DFT results

formula	symmetry	system	experiment	theory	remark	result
Ag$_4$TiS$_4$	No. 121	-	-	PBEsol	doubtful	hole mass (harmonic mean over directions) 1.197 m_e
Sn$_6$Pb$_2$SSe$_5$Te$_2$	No. 6	-	-	PBEsol	-	hole mass (harmonic mean over directions) 0.237 m_e
Ga3PAs2	Imm2	-	-	GW (G0W0@PBE)	-	computed smallest direct gap 1.390 eV
CdHgS2	P-4m2	-	-	PBEsol	doubtful: the gap is so narrow that the bands may be inverted	electron effective mass 0.03 electron masses
Pd$_2$In$_3$	No. 164	-	-	LAK	-	density of states within about 0.2 eV of the Fermi level 0.250 states/eV per atom
Sn$_2$GeSiO$_8$	No. 35	-4.5% [001] uniaxial strain, lateral dimensions fixed	-	SevenNet-0 (machine-learned potential)	-	energy relative to the unstrained cell 33.01 meV/atom; uniaxial stress, positive in tension -23.34 GPa
YSbTe$_4$	No. 187	pressure: 3 GPa	-	PBE	-	lattice constant a 4.200 Å; lattice constant c 12.26 Å; density 6.391 g/cm³; mean distance to the nearest neighbour 3.042 Å; shortest distance from Te to its first shell of neighbours 3.007 Å; longest distance from Te to its first shell of neighbours 3.077 Å
K$_2$Sb$_4$S$_7$	No. 15	-	a = 10.13, b = 7.95, c = 17.63 Å (crystal structure determination, on the paper's own axes)	r²SCAN	-	lattice constant a 10.21 Å; lattice constant b 8.063 Å; lattice constant c 17.73 Å; density 3.605 g/cm³; mean distance to the nearest neighbour 2.565 Å; β of the conventional cell 94.70 °